formula & space group & method & remark & lattice parameter a [Å] & lattice constant c [Å] & lab value \\
\hline
Mn3GeC & I4/mcm & PBEsol & doubtful & 5.188 & 7.898 & a = 5.38, c = 8.068 Å (diffraction) \\